First-principles data

Hf₄O(110) (space group Cmce, #64) by DFT-r2SCAN -> γ_surf 2.10 J m-2
Ca3Ag4 (space group R-3) by DFT-r2SCAN -> formation energy -0.26 eV per atom
BaF₅La (space group P2₁/c, #14), temperature: 300 by Boltzmann equation in the hybrid HSE06 -> mean relative phonon linewidth at room temperature (BTE, HSE06) 8.70 %
wurtzite ClLi by DFT-r2SCAN -> calculated E_gap 6.68 eV [experiment: ClLi (Fm-3m): band gap 9.4 eV]
LiMgZr (space group P4/nmm) by r2SCAN, from the Fermi surface -> mean intraband plasma frequency 3.80 eV
ScPtSi (space group Pnma) by DFT-r2SCAN -> intrinsic resistivity at 300 K 30.5 uOhm cm
InO₃Sc (space group P6₃cm, #185) by strained cells' stresses (r2SCAN) -> longitudinal modulus used as AMSET input 245 GPa
HfSb₄Zr₂ (space group I4̄2d, #122) by r2SCAN+rVV10, with independent particles -> imaginary part of the film's refractive index at 193 nm 2.28, Re(ñ) of the film at 193 nm 1.49
AlCl3 (space group C2/m) by DFT-HSE06 -> calculated E_gap 6.62 eV
YTa2Ga4 (space group I4/mmm), compare: mixture by BEEF-vdW against the same mixture relaxed again -> E(compound) − E(competing-phase mixture) in BEEF-vdW 24 meV per atom
MgO₅Zr₂ (space group Cmcm, #63) by DFT-HSE06 -> calculated E_gap 6.03 eV
Ru2CuAl3 (space group Cmmm) by r2SCAN, for the best-conducting or the mean polarisation (remark: above a zero of ε1 at 2.11 eV that is too damped to count) -> lowest plasmon energy for the most conductive or the average polarisation 20.93 eV
Ca2ZrO4 (space group Pbam) by DFT-HSE06 -> calculated minimum direct band gap 5.47 eV, calculated band gap with SOC 5.47 eV
Al4B6O15 (space group R3) by r2SCAN, of the electrons alone, at long wavelengths -> double refraction 0.060, refractive index n 1.607
ordered Ba₀.₅Sr₀.₅TiO₃(110) (space group P4mm, #99) by DFT-r2SCAN -> VBM depth below vacuum 6.32 eV
CaO₆SnTi₂ (space group Pmc2₁, #26) by r2SCAN+rVV10 -> shear modulus 55 GPa, Young's modulus of elasticity 146 GPa
Hg₂In₂Sr (space group I4/mmm, #139) by DFT-r2SCAN -> ρ 8.75 g/cm³, ΔE vs. competing phases -8 meV per atom, E_coh 1.93 eV per atom, density of states at the Fermi energy 0.38 per eV per atom
B₄MoY (space group Pbam, #55) by r2SCAN+rVV10 -> shear modulus 202 GPa, Young's modulus of elasticity 466 GPa
BN₃Zr₄ (space group Pm3̄m, #221) by r2SCAN with the coupling to phonons -> Sommerfeld constant γ from r2SCAN 8.87 mJ/(mol K²)
In2SbAs (space group I-42d), temperature: 300 by DFT-HSE06 -> lattice contribution to the thermal conductivity at room temperature, maximum over all directions (Boltzmann transport, HSE06) 14.28 W/m-K, average lattice thermal conductivity without isotope scattering at room temperature from the Boltzmann transport equation using HSE06 13.99 W/m-K, four-phonon scattering fraction for heat-carrying phonons at room temperature (BTE, HSE06) 13.4 %, MFP below which phonons contribute 50% of κ_lat at room temperature (HSE06, BTE) 440.9 nm, phonon thermal conductivity along a at room temperature from the BTE with HSE06 force constants 14.28 W/m-K, lattice contribution to the thermal conductivity along b at room temperature (Boltzmann transport, HSE06 hybrid functional) 14.28 W/m-K
La₄O₁₂Ti₃ (space group R3̄, #148) by DFT-r2SCAN -> ρ 6.32 g/cm³, ΔE vs. competing phases 10 meV per atom, E_coh 7.00 eV per atom
AlAsSZn (space group R3m, #160) by Boltzmann equation in r2SCAN -> off-diagonal fraction κ_OD/κ_L at room temperature (BTE, r2SCAN) 0.56 %, max/min LTC anisotropy at room temperature (DFT-r2SCAN + BTE) 1.00, lattice thermal conductivity along the least conductive direction at room temperature (BTE, r2SCAN) 17.54 W/m-K, average phonon linewidth-to-frequency ratio at room temperature from the Boltzmann transport equation with r2SCAN 0.99 %, direction-averaged lattice contribution to the thermal conductivity at room temperature from Boltzmann transport theory at the r2SCAN level 17.56 W/m-K, r²SCAN κ_l,avg at room temperature and grain size d = 20 nm 3.82 W/m-K
BiSbTe₃ (space group R3m, #160) by r2SCAN+rVV10 (remark: without LO-TO splitting) -> ω_max(Γ) 164 cm⁻¹ [experiment: BiSbTe3 (alloy, R-3m): highest zone-centre phonon 155.5 cm⁻¹ (Raman)]
BaP₂Si (space group C2/c, #15) by perturbation theory (r2SCAN) -> optical dielectric constant (AMSET input) 8.3